First-principles data

DFT-PBEsol predicts that TiIr (Pm-3m) (at 12 GPa) has a computed Eg of 0.0 eV. Measurements on TiIr (phase not stated) at ambient pressure find a band gap of 0 eV (a metal, no gap). GW (G0W0 from PBEsol) predicts that C18H18Br2N2O2 (P-1) (at 1 GPa) has a computed Eg of 5.3 eV. hybrid DFT (HSE06) gives Mo3Pt5 (Pmm2) (+1.2% uniaxial strain along [100]) a computed Eg of 0.0 eV. PBE0 gives wurtzite indium nitride (P6₃mc) (+3% [11-20]/[1-100] shear strain) a computed Eg of 1.3 eV. As measured, unstrained InN (P63mc) has a band gap of 0.72 eV. M05-2X gives Zn5HgSSe5 (R3) (on the lattice of Cd5HgSSe5) a computed Eg of 3.7 eV. r2SCAN+D3(BJ) gives methylammonium hexafluorosilicate (C2/c) a computed Eg of 7.8 eV. DFT (r2SCAN) gives La4CuO7 (C2/m) (+0.8% uniaxial strain along [100]) a computed Eg of 0.0 eV. hybrid DFT (HSE06) gives neptunium disilicide (C2/c) (+4.5% (001) biaxial strain) a computed Eg of 0.0 eV.